Calculated properties

cubic Y3Ru4Ge13 (space group Pm-3n, no. 223), (210) slab, terminated by Ge (out of 3 Ge), with Ge beneath; DFT (r2SCAN); WF: 4.3 eV
orthorhombic CePdIn4 (space group Cmcm, no. 63), (001) slab, terminated by a half layer of In, with In and CePdIn beneath; DFT (r2SCAN); direction-averaged surface stress (tensile positive): 0.9 N/m
monoclinic CuGeO3 (space group C2/m, no. 12); r²SCAN+rVV10; calculated smallest direct band-gap energy E_g,dir: 1.74 eV; vs measured: CuGeO3 (dehydrated dioptase type, R-3): band gap 3.47 eV (powder, 300 K, UV-VIS reflectance)
hexagonal BaAl(BO3)F2 (space group P-62c, no. 190), (10-12) slab, terminated by F (out of OF), with O (out of OF) and F beneath, from the bulk band edges; DFT (r2SCAN); electron affinity: 0.7 eV
Cu3TaTe4 (space group P-43m), Fe on Ta's site, in the growth that favours it most; r²SCAN+rVV10 with HSE06 band edges; energy of formation for net charge +1 with the electron chemical potential at the VBM: 0.08 eV; energy of formation for net charge 0 with the electron chemical potential at the VBM: 0.43 eV; energy of formation for net charge -1 with the electron chemical potential at the VBM: 1.21 eV; energy of formation for net charge -2 with the electron chemical potential at the VBM: 2.43 eV
α-Bi2Mo3O12, V_Mo, 4e position (0.26, 0.13, 0.8), grown under conditions most conducive to this defect; r²SCAN with HSE06 band edges; midgap formation energy: 5.08 eV
trigonal AgMgGaF6 (space group P-31c, no. 163), V_F; DD-RSH-CAM; (+1/−1) CTL above the VBM: 6.10 eV; (+1/−1) CTL below the CBM: 2.53 eV
rhombohedral NaBS2 (space group R-3c, no. 167), (11-20) slab, terminated by Na (out of Na2S), with NaS (out of Na2S) and S beneath, from the bulk band edges; hybrid DFT (HSE06); IP: 5.0 eV